We ran GGA-PBE on rhombohedral O3SnZr in R3m (under biaxial strain of +1% in the (0001) plane) and found that its calculated band gap is 2.74 eV. We ran HSE06@PBE on monoclinic GeMg2N4Sn in Pc (under biaxial strain of +1% in the (001) plane) and found that its calculated band gap is 2.69 eV. We ran GGA-PBE on hexagonal AlTi in P-6m2 (under biaxial strain of -1% in the (0001) plane) (remark: without LO-TO splitting) and found that its highest zone-center phonon frequency is 336 cm⁻¹. We ran PBE+D3(BJ) on hexagonal MoSe2Te2Ti in P-6m2 (under biaxial strain of -0.8% in the (0001) plane) and found that its volume is 22.1 Å³ per atom. We ran BLYP on In2VCS in P-6m2 and found that its transverse speed of sound in a polycrystal is 1.998 km/s and its elastic Debye temperature is 241.1 K. When EuGe2-type BaSi2 is calculated with GGA-PBE, the density is 4.166 g/cm³, the mean distance to the nearest neighbour is 2.739 Å, the lattice constant a is 4.079 Å, the lattice constant c is 5.354 Å and the shortest distance from Ba to another atom is 3.322 Å. Experimentally, BaSi2 (P-3m1) has a density of 4.26 g/cm³ (high-pressure form, EuGe2 type) and a = 4.065, c = 5.347 Å (polycrystal, powder XRD). When Ru4Pt2NiAl7 in P4mm (-2.4% uniaxial strain along [110]) is calculated with r2SCAN meta-GGA, the mean transverse strain is 0.640 %. We ran GGA-PBE on BeZnO2 in Pmn21 (-3% biaxial strain in the (001) plane, other dimensions held) and found that its mean distance to the nearest neighbour is 1.699 Å, its shortest distance from Be to its first shell of neighbours is 1.584 Å and its longest distance from Be to its first shell of neighbours is 1.707 Å. When rhombohedral ordered PbS0.75Se0.25 in R-3m (under biaxial strain of -3% in the (0001) plane) is calculated with GGA-PBEsol, the strain normal to the (0001) plane is 3.300 %. We ran rigid-ion Morse (force field) on cubic ordered Mg0.75Zn0.25O in Pm-3m (uniaxial strain ε = -1.5% along [111]) and found that its energy relative to the unstrained cell is 1.778 meV/atom and its uniaxial stress, positive in tension is -4.005 GPa. When rhombohedral HgMgSeTe in R3m (applied [11-20]–[0001] shear of +2.25%) is calculated with GW (G₀W₀@PBE), the calculated band gap is 0.87 eV. When rhombohedral AsGa2In2P3 in R3m is calculated with GGA-PBEsol, the calculated band gap is 0.20 eV. When trigonal Bi4GeTe7 in P-3m1 (under biaxial strain of +1% in the (0001) plane) is calculated with rev-vdW-DF2, the hole mass (harmonic mean over directions) is 0.082 m_e, the energy relative to the unstrained cell is 1.246 meV/atom and the mean in-plane stress, positive in tension is 0.619 GPa. When rhombohedral ordered InSb0.8As0.2 in R3m is calculated with SevenNet-l3i5 (machine-learned potential), the lowest optical phonon at the zone centre (negative if imaginary) is 21.39 cm⁻¹. When GeSc2Se2Te2 in R3m (+2% biaxial strain in the (0001) plane) is calculated with r2SCAN meta-GGA, the density of states within about 0.2 eV of the Fermi level is 0.217 states/eV per atom. We ran DFT-LDA on rock-salt CdS and found that its formation energy is -0.60 eV per atom. Experiment gives CdS (hexagonal, P63mc) a formation enthalpy of -161.9 kJ/mol.